thortveitite (Sc2Si2O7) (space group C2/m), +2.4% biaxial strain in the (001) plane | DFT (PBEsol) | cell volume per atom: 11.7 A^3/atom; vs experiment: unstrained Sc2Si2O7 (C2/m): volume 11.47 Å³/atom (diffraction)
BaSiN<sub>2</sub> (space group #122) | TPSS | cell volume per atom: 14.5 A^3/atom; vs experiment: BaSiN2 (Cmce): volume 15.09 Å³/atom (150 K, diffraction)
CaCu2Te2 (space group P-3m1) | DFT (PBEsol) | cell volume per atom: 23.0 A^3/atom
SnSi<sub>3</sub> (space group #44), +0.8% uniaxial strain along [001] | DFT (PBEsol) | cell volume per atom: 23.3 A^3/atom
LaAlF<sub>6</sub> (space group #225) | PET-MAD-S 1.6 (machine-learned potential) | cell volume per atom: 17.9 A^3/atom
corundum-type Ga<sub>2</sub>O<sub>3</sub> | DFT (PBEsol) | cell volume per atom: 9.7 A^3/atom; vs experiment: Ga2O3 (C2/m): volume 10.44 Å³/atom (273 K, diffraction)
Ca<sub>2</sub>CdSe<sub>2</sub>F<sub>2</sub> (space group #115) | DFT (PBEsol) | cell volume per atom: 19.5 A^3/atom
Y<sub>2</sub>PdAg (space group #123) | hybrid DFT (HSE06) | cell volume per atom: 22.9 A^3/atom
Hf<sub>3</sub>TiC<sub>2</sub>N<sub>2</sub> (space group #187) | SG4 | cell volume per atom: 11.3 A^3/atom
Cu<sub>3</sub>AsS<sub>4</sub> (space group #215), -1% uniaxial strain along [110] | DFT (r2SCAN) | cell volume per atom: 18.1 A^3/atom; vs experiment: unstrained Cu3AsS4 (Pmn21): volume 18.37 Å³/atom (diffraction)
FeSi-type RuSi, -1% uniaxial strain along [110] | PET-MAD-S 1.6 (machine-learned potential) | cell volume per atom: 13.1 A^3/atom
InPO<sub>4</sub> (space group #82) | hybrid DFT (HSE06) | cell volume per atom: 18.1 A^3/atom; vs experiment: InPO4 (Cmcm): volume 11.75 Å³/atom (diffraction)
Ag2CaPbCl6 (space group R3) | MACE-MPA-0 (machine-learned potential) | cell volume per atom: 28.0 A^3/atom
alpha-VIr (space group Cmmm) | SevenNet-l3i5 (machine-learned potential) (remark: doubtful: it relaxed to a cell whose proportions differ from the given one's by over 8%) | cell volume per atom: 13.9 A^3/atom; vs experiment: volume 13.67 Å³/atom (diffraction)
2H-WSe<sub>2</sub>, -1.5% uniaxial strain along [11-20] | GFN1-xTB (tight binding) | cell volume per atom: 18.6 A^3/atom; vs experiment: unstrained WSe2 (P63/mmc): volume 20.15 Å³/atom (diffraction)
NiCuAg<sub>3</sub> (space group #8), at 8 GPa | r²SCAN+rVV10 | cell volume per atom: 13.7 A^3/atom